Computed values

DFT (r2SCAN) gives Ra2Ta2O7(010) (Cmcm) an E_vac − E_VBM of 7.07 eV.
r²SCAN+rVV10 predicts that CsYTe4(001) (P4/nbm) has an E_vac − E_VBM of 1.14 eV.
DFT (r2SCAN) gives LiInGe2O6(110) (C2/c) an E_vac − E_VBM of 7.67 eV.
DFT (r2SCAN) gives zircon-type ThSiO4(100) an E_vac − E_VBM of 7.13 eV.
DFT (r2SCAN) gives LaVN3(111) (C2/m) an E_vac − E_VBM of 4.02 eV.
DFT (r2SCAN) gives RbRuF6(11-20) (R-3m) an E_vac − E_VBM of 8.51 eV.
DFT (r2SCAN) predicts that CdSiN2(110) (I-42d) has an E_vac − E_VBM of 5.73 eV.
DFT (r2SCAN) gives the (110) surface of zinc-blende CuCl (F-43m) an E_vac − E_VBM of 5.33 eV.
DFT (r2SCAN) gives the (001) surface of Cu2CdGeTe4 (I-42m) an E_vac − E_VBM of 4.81 eV.
DFT (r2SCAN) predicts that Ba2YInTe5(010) (Cmc21) has an E_vac − E_VBM of 5.07 eV.
r²SCAN+U predicts that K6Co2O7(10-2) (P21/c) has an E_vac − E_VBM of 3.67 eV.
r²SCAN+rVV10 predicts that BeSnP2(100) (I-42d) has an E_vac − E_VBM of 5.51 eV.
r²SCAN+rVV10 gives Mg3TeSe2(010) (Cc) an E_vac − E_VBM of 6.35 eV.
r²SCAN+rVV10 gives GaSbS3(010) (Cmc21) an E_vac − E_VBM of 5.92 eV.
r²SCAN+U predicts that tetragonal Sr2NiWO6(100) has an E_vac − E_VBM of 6.02 eV.
r²SCAN+rVV10 gives InAsS(001) (Pnma) an E_vac − E_VBM of 5.51 eV.
DFT (r2SCAN) predicts that Sr2CdAs2(130) (Cmc21) has an E_vac − E_VBM of 3.46 eV.
DFT (r2SCAN) predicts that La3YO6(111) (Ia-3) has an E_vac − E_VBM of 4.92 eV.
r²SCAN+rVV10 gives the (102) surface of Zn4TeSe3 (I-42m) an E_vac − E_VBM of 5.79 eV.
Experiment gives the (110) surface of InAs (F-43m) an ionisation energy of 5.42 eV ((110) face). DFT (r2SCAN) predicts that InAs(110) has an E_vac − E_VBM of 5.09 eV.
r²SCAN+rVV10 gives Al4SiO8(10-1) (P-1) an E_vac − E_VBM of 6.60 eV.
DFT (r2SCAN) gives InAl3N4(010) (Cm) an E_vac − E_VBM of 5.59 eV.
DFT (r2SCAN) gives K4ZnW3O12(001) (P212121) an E_vac − E_VBM of 5.94 eV.
DFT (r2SCAN) predicts that Cd4ZnTe5(120) (I-4) has an E_vac − E_VBM of 5.50 eV.
r²SCAN+rVV10 gives the (10-14) surface of LiNO3 (R-3c) an E_vac − E_VBM of 7.30 eV.
r²SCAN+U predicts that Sr4SnN4(-113) (P-1) has an E_vac − E_VBM of 2.58 eV.
r²SCAN+rVV10 gives the (0001) surface of ilmenite-type NaNbO3 (R-3) an E_vac − E_VBM of 5.58 eV.
r²SCAN+rVV10 gives the (0001) surface of Bi2Sn2Te5 (P-3m1) an E_vac − E_VBM of 5.07 eV.
DFT (r2SCAN) predicts that BiScO4(101) (P2/c) has an E_vac − E_VBM of 6.00 eV.
r²SCAN+rVV10 predicts that Ho3ScO6(21-34) (R-3) (remark: 4f levels left out) has an E_vac − E_VBM of 5.01 eV.
DFT (r2SCAN) gives the (100) face of kyawthuite (BiSbO4) (C2/c) an E_vac − E_VBM of 5.63 eV.
r²SCAN+rVV10 predicts that the (0001) surface of Ca2Ga2SeS4 (P-3m1) has an E_vac − E_VBM of 5.50 eV.